Computed values

formula, space group, system, theory, magnetic moment [μB/atom], measured
tetragonal Co5AlSi4, No. 123, -, r2SCAN, 0.41, -
monoclinic Pd2CrTe4, No. 12, ↑↓↑↓ spin order, PBEsol, 0.00, -
MnZn, P4/mmm, on the lattice of MnAl, TPSS, 1.46, -
orthorhombic Co3Ni7, No. 38, uniaxial strain ∥ [100]: +1%, rMS-RPBEl, 1.01, -
NiTaF6, P4/mmm, P4/mmm order with 67% unlike pairs, HSE06, 0.38, -
Co7CuN2, P4/mmm, -, HSE06, 1.24, -
UCuP2, I4/mmm, +1.5% biaxial strain in the (001) plane, HSE12s, 0.50, "unstrained UCuP2 (I4/mmm): saturation moment per atom = 0.245 μB (single crystal, magnetisation)"
cubic Ca6CrSO7, No. 216, -, PBEsol, 0.13, -